Simulation summary

Calculations on a Zn-on-Ga substitution (Zn_Ga) in Al₂GaInO₆ (#146) (1 of 4 replaced) with PBEsol yield a largest spin moment on one atom of 0.113 μB.
With PBEsol, we obtain for Cu₄SrBaB₄O₁₂ (#97) (remark: not the ground state) a largest spin moment on one atom of 0.000 μB.
Calculations on an ultrathin sheet of chromium tribromide with PBE yield a largest spin moment on one atom of 3.183 μB.
Calculations on a N-on-O substitution (N_O) in rutile (titanium dioxide) (1 of 16 replaced) with PBEsol (remark: doubtful) yield a largest spin moment on one atom of 0.515 μB.
Calculations on a sheet of GeCrTe3 with LAK yield a largest spin moment on one atom of 3.242 μB.
Calculations on Sn substituting for Bi in Li2NbBiO6 (R3) (1 in 4) with PBE+U yield a largest spin moment on one atom of 0.099 μB.
With PBE, we obtain for Cl substituting for O in ZrSiO4 (I41/amd) (1 in 24) a largest spin moment on one atom of 0.253 μB.
Calculations on MnTi₃O₈ (#186) with PBE yield a largest spin moment on one atom of 2.758 μB.
Calculations on the (100) surface of CsCrCl3 (C2/m) (6.2 Å film) with PBEsol (remark: not the ground state) yield a largest spin moment on one atom of 3.309 μB.
With r2SCAN+rVV10, we obtain for chromium silicon telluride (#148) a largest spin moment on one atom of 3.200 μB. In experiments on it, the ordered moment is 2.86 μB (layered rhombohedral, single crystal, for Cr, 2 K, dc magnetization).
Calculations on CoMnEuAs₂ (#119) with PBEsol yield a largest spin moment on one atom of 6.670 μB.
Calculations on Al₂NiCoO₆ (#146) with PBEsol yield a largest spin moment on one atom of 0.873 μB and an energy of mixing from CoAlO3 and NiAlO3 in the R-3 structure of -2.402 meV/atom.
Calculations on MnKP (100) (#129) (5.7 Å thick) with PBE (remark: not the ground state) yield a largest spin moment on one atom of 2.829 μB.
Calculations on a Zn-on-Al substitution (Zn_Al) in AlIn₃O₆ (#146) (1 of 4 replaced) with PBE yield a largest spin moment on one atom of 0.097 μB.
Calculations on ZnMnTe₂ (#160) with PBEsol (remark: not the ground state; doubtful: the moment doesn't fit the electron count, so bands are partly filled on this k-mesh) yield a largest spin moment on one atom of 4.211 μB.
Calculations on europium telluride (#225) with PBE yield a largest spin moment on one atom of 7.026 μB. In the lab, it shows an ordered moment of 6.94 μB (NaCl type, for Eu, extrapolated to 0 K).